{"formula": "AlN", "case": "+3.6% biaxial strain in the (0001) plane, other dimensions held", "xc": "DFT (PBEsol)", "mean nearest-neighbour distance [angstrom]": 1.931, "shortest Al–X distance (X in the first shell) [angstrom]": 1.931, "largest Al–ligand distance in the first coordination shell [angstrom]": 1.945}
{"formula": "AgCrSe2", "sg": "R3m, rhombohedral", "xc": "PET-OMat-S (machine-learned potential)", "volume [Å³ per atom]": 21.6, "measured": "volume = 20.66 Å³/atom (4 K, diffraction)"}
{"formula": "NiAs", "sg": "F-43m, cubic", "xc": "PBE+SOC", "electronic DOS in a window of about ±0.2 eV centered on the Fermi energy [states/eV per atom]": 0.832}
{"formula": "Ba2TiSnO6", "sg": "Fm-3m, cubic", "xc": "DFT (PBE)", "lowest zone-center optical phonon frequency (negative if imaginary) [cm⁻¹]": 118.6, "mean electronic dielectric constant ε∞": 5.354, "directionally averaged long-wavelength refractive index": 2.314, "signed birefringence (nε − nω)": 0.000}
{"formula": "ordered NaTa0.5Nb0.5O3", "sg": "P4/mmm, tetragonal", "xc": "SevenNet-l3i5 (machine-learned potential)", "remark": "without LO-TO splitting", "highest Γ-point phonon frequency [cm⁻¹]": 848}
{"formula": "NbCo", "sg": "Pm-3m, cubic", "xc": "DFT (PBEsol)", "K0 [GPa]": 206}
{"formula": "TiTaVSi6", "sg": "P2, monoclinic", "case": "+2% biaxial strain in the (100) plane, other dimensions held", "xc": "DFT (r2SCAN)", "mean nearest-neighbour distance [angstrom]": 2.558, "shortest Si–X distance (X in the first shell) [angstrom]": 2.529, "largest Si–ligand distance in the first coordination shell [angstrom]": 3.293}
{"formula": "InGaSe2", "sg": "P3m1", "case": "+1.5% uniaxial strain along [11-20]", "xc": "r2SCAN+rVV10", "harmonic mean of the directional hole effective masses [m₀]": 0.207}
{"formula": "Ag8S", "sg": "Immm, orthorhombic", "xc": "MACE-MPA-0 (machine-learned potential)", "volume [Å³ per atom]": 20.0}
{"formula": "ordered In0.5Al0.5P0.75As0.25", "sg": "R3m, rhombohedral", "case": "-2.4% biaxial strain in the (0001) plane", "xc": "GFN1-xTB (tight binding)", "energy relative to the unstrained structure [meV per atom]": 11.27, "average in-plane stress (σxx + σyy)/2 (tensile > 0) [GPa]": -3.259}
{"formula": "hexagonal Rb3As", "case": "+1% biaxial strain in the (0001) plane", "xc": "DFT (PBE)", "strain perpendicular to the (0001) plane [%]": -0.320}
{"formula": "Zn5HgS6", "sg": "P3m1, trigonal", "xc": "DFT (r2SCAN)", "enthalpy of formation [eV per atom]": -0.83}
{"formula": "FeMn2SnO6", "sg": "R3, rhombohedral", "xc": "r2SCAN+rVV10", "remark": "not the ground state", "electronic DOS in a window of about ±0.2 eV centered on the Fermi energy [states/eV per atom]": 0.648, "spin polarisation in the vicinity of the Fermi level [%]": -30.28, "maximum local spin moment [μ_B]": 4.491}
{"formula": "ZnCdGa4Se8", "sg": "C2", "xc": "DFT (PBE)", "remark": "doubtful: it includes the strain energy of another functional's geometry", "enthalpy of formation [eV per atom]": -0.62}
{"formula": "Tl6Sb5Bi", "sg": "P-4m2", "case": "on the lattice of In6Sb5Bi", "xc": "DFT (r2SCAN)", "remark": "doubtful", "electronic DOS in a window of about ±0.4 eV centered on the Fermi energy [states/eV per atom]": 0.121}
{"formula": "InAlAsP", "sg": "R3m", "xc": "DFT (LDA)", "volume [Å³ per atom]": 23.6}